Simulation summary

- CaRh3InGe (P-6m2): N12 volume 18 Å³ per atom
- Hf<sub>2</sub>S<sub>3</sub>Te (P3m1): rev-vdW-DF2 volume 24 Å³ per atom
- CuCdHgAs2O8 (P1): r2SCAN volume 14 Å³ per atom
- VW (P4/nmm): r2SCAN volume 15 Å³ per atom
- AlBiO<sub>2</sub> (C2/m): HSE06 volume 14 Å³ per atom
- HgS (C2): r2SCAN+D3(BJ) volume 24 Å³ per atom [experiment: HgS (F-43m): volume 25.05 Å³/atom (diffraction)]
- MgHfRuRh (F-43m): PET-MAD-S 1.6 (machine-learned potential) volume 16 Å³ per atom
- SiGe (P63mc): PBEsol volume 21 Å³ per atom
- Ga4Sb3As (P3m1): MS2 volume 27 Å³ per atom
- RuNiSn<sub>4</sub> (R-3m): PET-OMat-S (machine-learned potential) volume 21 Å³ per atom
- SnPb<sub>3</sub>S<sub>8</sub> (P422): r2SCAN volume 24 Å³ per atom
- CsKRb2Te2 (P-3m1): LDA volume 38 Å³ per atom
- Tl2CdZnF6 (Fm-3m): r2SCAN volume 15 Å³ per atom
- BaSrNi<sub>2</sub>O<sub>6</sub> (Fm-3m): HSE12s (remark: doubtful) volume 12 Å³ per atom
- Sr<sub>2</sub>LaNbO<sub>6</sub> (Fm-3m): MACE-MPA-0+D3(BJ) (machine-learned potential) volume 16 Å³ per atom
- HfRuIrAl (F-43m), uniaxial strain ε = +2% along [111]: HSEsol volume 15 Å³ per atom
- HfZrTiN<sub>3</sub> (P-3m1): r2SCAN+D3(BJ) volume 11 Å³ per atom
- Au<sub>2</sub>GaBS<sub>4</sub> (I-4): r2SCAN volume 18 Å³ per atom
- YPdP (P6<sub>3</sub>/mmc): PBEsol volume 18 Å³ per atom
- Na<sub>2</sub>SrSnI<sub>6</sub> (R3): PBEsol volume 40 Å³ per atom
- In<sub>6</sub>As<sub>2</sub>SeS<sub>3</sub> (C2): PBEsol volume 22 Å³ per atom
- YTlSe<sub>2</sub> (R-3m): r2SCAN volume 29 Å³ per atom
- Mg<sub>2</sub>TaN<sub>3</sub> (Cmc2<sub>1</sub>): PBEsol volume 13 Å³ per atom
- Sr<sub>2</sub>Cd<sub>4</sub>AlInSi<sub>2</sub> (C2), 0.5 GPa: HSE06 volume 24 Å³ per atom
- TlHCl2 (R-3m): BEEF-vdW volume 35 Å³ per atom
- Cd<sub>3</sub>HgZn<sub>2</sub>Te<sub>3</sub>Se<sub>3</sub> (Cm): PET-OMat-S (machine-learned potential) volume 31 Å³ per atom
- Hf<sub>6</sub>NiGe<sub>2</sub> (P-62m): LDA volume 18 Å³ per atom
- zinc-blende SrO (F-43m): PET-OMAD-S (machine-learned potential) volume 21 Å³ per atom [experiment: SrO (Fm-3m): volume 14.99 Å³/atom (diffraction)]
- Pb<sub>2</sub>SeTe (Pmm2): WC volume 31 Å³ per atom
- MgNbRuIr (F-43m): TPSS volume 15 Å³ per atom
- Ti2ZnIn (P4/mmm): r2SCAN+rVV10 volume 17 Å³ per atom
- ScHfIrAg (F-43m): rSCAN volume 18 Å³ per atom